DFT results

1. CuNb$_{6}$Pb (Pm$\bar{3}$): r2SCAN meta-GGA volume 17.9 Å³ per atom
2. Mg3CdS4 (P-43m): TM volume 23.0 Å³ per atom
3. MgSiO3 post-perovskite (Cmcm): r2SCAN meta-GGA volume 8.1 Å³ per atom [experimental value: MgSiO3 (Pbca): volume 10.43 Å³/atom (diffraction)]
4. Lu6AsS4 (Cmcm): DFT (PBEsol) volume 19.9 Å³ per atom
5. Au$_{2}$In$_{2}$Sn (P$\bar{3}$m1): r2SCAN+SOC volume 23.6 Å³ per atom
6. AgCu2AuSn2 (Cmcm): PET-OMat-S (machine-learned potential) volume 18.7 Å³ per atom
7. Mo3Cu (Pm-3n): DFT (PBEsol) volume 14.3 Å³ per atom
8. BaZnSn (Cmc21): DFT (PBEsol) volume 30.4 Å³ per atom [experimental value: BaZnSn (P63/mmc): volume 31.37 Å³/atom (diffraction)]
9. HfMn$_{4}$Ti$_{6}$Zr (I4/mmm): BEEF-vdW volume 15.5 Å³ per atom
10. ZnAlNO (Pca21): r2SCAN meta-GGA volume 11.0 Å³ per atom
11. Bi$_{2}$SeTe$_{2}$ (C2/m): HSE06+D3 volume 32.6 Å³ per atom
12. strontium orthostannate (Cmce): DFT (PBEsol) volume 14.8 Å³ per atom
13. S$_{2}$TeY$_{2}$ (Immm): DFT-LDA volume 28.2 Å³ per atom
14. PoS$_{2}$ (Fm$\bar{3}$m): PET-MAD-S 1.6 (machine-learned potential) volume 24.1 Å³ per atom
15. HfNiSi (R$\bar{3}$m): MACE-MPA-0 (machine-learned potential) volume 16.2 Å³ per atom
16. Ba$_{3}$P$_{4}$Zn$_{2}$ (C2/m): PET-OMAD-S (machine-learned potential) volume 25.0 Å³ per atom
17. S$_{5}$Sc$_{6}$Se (C2/m): r2SCAN meta-GGA volume 18.1 Å³ per atom
18. CeGa$_{6}$Ir$_{2}$La (Amm2): DFT (PBEsol) volume 19.0 Å³ per atom
19. MgLaCu2Ga2 (P-3m1): DFT (PBEsol) volume 18.4 Å³ per atom
20. EuSn$_{2}$Zn$_{2}$ (P4/nmm): DFT (PBEsol) volume 22.8 Å³ per atom
21. CdGaPd$_{6}$ (P$\bar{6}$m2): HSE06 hybrid DFT volume 15.4 Å³ per atom
22. Al$_{2}$BaMg (C2/m): PET-OMAD-S (machine-learned potential) volume 28.6 Å³ per atom
23. As$_{4}$Cs$_{8}$KNaRb$_{2}$ (Imm2): DFT (PBEsol) volume 42.5 Å³ per atom
24. Co$_{3}$CuNi (Cm): HSE06 hybrid DFT (remark: doubtful: the cell isn't fully relaxed) volume 12.0 Å³ per atom
25. F$_{5}$K$_{2}$MoO (I4mm): HSE06 hybrid DFT volume 17.5 Å³ per atom
26. Ba4ZrRu3O12 (R-3m): MACE-MPA-0 (machine-learned potential) volume 14.7 Å³ per atom
27. BiSbSc$_{2}$Te$_{6}$ (Pm): rVV10 volume 32.7 Å³ per atom
28. InSSbTe$_{2}$ (Pm): rVV10 volume 30.1 Å³ per atom
29. Ba$_{2}$SeSr$_{2}$Te$_{3}$ (Cmmm): PBEsol+D3(BJ) volume 36.0 Å³ per atom
30. Ba$_{6}$HgIn$_{3}$Zn$_{2}$ (Immm): DFT (PBEsol) volume 34.7 Å³ per atom
31. L10 AuCu (P4/mmm): EAM (force field) (remark: doubtful: it relaxed to a cell whose proportions differ from the given one's by over 8%) volume 14.1 Å³ per atom [experimental value: volume 14.39 Å³/atom (diffraction)]
32. β-NaFeO2-type cadmium germanium nitride: r2SCAN meta-GGA volume 13.1 Å³ per atom